DFT results

At the optB88-vdW level, Ga$_3$As$_2$Sb(100) surface [Imm2] (4.1 Å thick film) shows an electron affinity (EA) of 3.77 eV. At the revPBE level, cobalt aluminide(10$\bar{1}$0) surface [R$\bar{3}$m] (4.6 Å thick film) shows a DOS within ~0.2 eV of E$_F$ of 0.683 states/eV per atom, a spin polarisation near the Fermi level of -22.55 % and a largest on-site spin moment of 1.445 μB. At the r²SCAN level, inverse spinel magnesium gallate [Imma] shows a unit cell dimension a of 5.815 angstrom, a b of 5.898 angstrom and a length of lattice vector c of 8.241 angstrom. According to PET-OMat-S (machine-learned potential), RuRh2Co2 [I4/mmm] has an average volume per atom of 12.8 Å^3/atom. At the PBEsol level, a neutral Sn-on-Ge antisite in SnGeO4 [Cmmm] (24-atom cell, from the pure elements) shows an E$_{form}$ of 0.06 eV. According to PBE+D3(BJ), a 2D sheet of tantalum diselenide [P6$_3$/mmc] (3-layer-thick film) has a DOS within ~0.2 eV of E$_F$ of 0.804 states/eV per atom. According to PBEsol, MnCoPdNi(110) surface [Pmm2] (8.5 Å thick film) has a DOS within ~0.2 eV of E$_F$ of 0.978 states/eV per atom, a spin polarisation near the Fermi level of -52.57 % and a largest on-site spin moment of 3.744 μB. At the LDA level, Co2IrAl3 [P-3m1] shows a theoretical band-gap energy of 0.00 eV. At the PBEsol level, Ba$_3$Si$_4$ [P4$_2$/mnm] shows a ΔE$_f$ of -0.47 eV/atom. When it is measured, the formation enthalpy is -355 kJ/mol (give or take 0.032, by Knudsen effusion). At the rev-vdW-DF2 level, lutetium nickel borocarbide [I4/mmm] shows a theoretical band-gap energy of 0.00 eV. Experiment gives LuNi2B2C (I4/mmm) a band gap of 0 eV (a metal, no gap). At the PBEsol level, HgCd$_2$S$_2$Se(11$\bar{2}$0) surface [P3m1] (4.2 Å thick film) shows an E$_{vac}$ − E$_{VBM}$ of 5.72 eV. At the PBE level, In$_4$AlSb$_2$As$_3$ [C2] shows a Sb–neighbour distance averaged over the 4 closest atoms of 2.809 angstrom and an As–neighbour distance averaged over the 4 closest atoms of 2.661 angstrom. At the PBEsol level, Al$_3$InGa$_4$As$_8$ [R3m] shows an effective mass of electrons of 0.04 m_0. According to PBEsol, Si$_2$As$_2$O [Cmc2$_1$] has an average volume per atom of 19.7 Å^3/atom. At the PBE level, a neutral vacancy on the Ti sublattice (V$_\text{Ti}$) in tetragonal perovskite lead titanate (pure-element reservoirs, 30-atom supercell) (remark: doubtful: it includes the strain energy of another functional's geometry) shows an E$_{form}$ of 12.84 eV. According to rev-vdW-DF2, Mo3ReS5TeSe2 [Pm] has a density ρ of 6.579 g/cc, a mean nearest-neighbour distance of 2.450 angstrom, a unit cell dimension a of 5.606 angstrom, a b of 3.256 angstrom, a length of lattice vector c of 12.72 angstrom and an angle β between the conventional lattice vectors a and c of 91.11 deg. At the PBE+D3(BJ) level, a neutral Se antisite on the Mo site (Se$_\text{Mo}$) (next to 3 S and 3 Se) in Mo$_2$SSe$_3$ [P3m1] (24-atom host supercell) shows a mean radial shift ⟨Δr⟩ of the defect's first neighbours (negative if inward) of 0.088 angstrom and a maximum host-atom displacement of 0.190 angstrom. According to PBEsol, columbite-type tin dioxide(001) surface (5.3 Å thick film) has an electron affinity (EA) of 6.38 eV. Measurements on SnO2 (P42/mnm) find an electron affinity of 4.8 eV. At the HSE06@PBE level, Ta2O5 [Cmmm] shows a theoretical direct gap E$_g$,dir of 4.502 eV. In the lab, Ta2O5 (Amm2) shows a band gap of 4.0 eV (powder, diffuse reflectance). According to rSCAN, a 2D sheet of AgCuI$_2$ [P2$_1$/m] (2-layer-thick film) has an electron affinity (EA) of 3.41 eV. At the MACE-MPA-0+D3(BJ) (machine-learned potential) level, a 2D sheet of ZrSn$_2$Se$_3$S$_3$ shows a ΔE$_f$ of -0.69 eV/atom. At the LDA level, Mg$_2$ZnAs$_2$P$_4$ [P$\bar{4}$2m] shows a ΔE$_f$ of -0.03 eV/atom. At the PBEsol+D3 level, aluminum selenide(010) surface [Cc] (6.7 Å thick film) shows an electron affinity (EA) of 3.84 eV. At the r²SCAN level, Re substituting for Nb in sulvanite Cu3NbSe4 [P-43m] (1 in 4) shows a net spin magnetic moment per cell of 1.999 μB and a largest on-site spin moment of 1.250 μB. At the PBE0@PBE level, a neutral As antisite on the Al site (As$_\text{Al}$) (next to 2 As and 2 P) in Al$_4$PAs$_3$ [Pmm2] (32-atom host supercell) shows a theoretical HOMO-LUMO energy gap ΔE$_{HL}$ of 1.262 eV. According to PBE+D3(BJ), a 2D sheet of NbSSe [P3m1] (4-layer-thick film) (remark: doubtful) has a work function φ of 4.90 eV. At the WC level, Ta$_3$CN$_2$(010) surface [Amm2] (4.6 Å thick film) shows a DOS within ~0.2 eV of E$_F$ of 1.004 states/eV per atom. At the r²SCAN level, a 2D sheet of ZnCo$_3$Br$_8$ shows an electron affinity (EA) of 5.25 eV. According to r²SCAN, the (11-20) surface of V2CAs [P63/mmc] (7.7 Å film) has a mean nearest-neighbour distance of 2.121 angstrom, a film thickness t from the outermost nuclear positions of 7.122 angstrom and a separation of the closest pair of atoms of 1.975 angstrom. At the PBEsol+D3(BJ) level, Rb2KAsCl6 [Fm-3m] shows an average volume per atom of 29.2 Å^3/atom. According to MACE-MPA-0 (machine-learned potential), CoCu$_4$ [C2/m] (remark: without LO-TO splitting) has a highest optical phonon frequency at Γ of 223 1/cm. According to PET-OMAD-S (machine-learned potential), a neutral Sn vacancy in BaCdSnH2 [P3m1] (40-atom cell, from the pure elements) has an E$_{form}$ of 2.17 eV.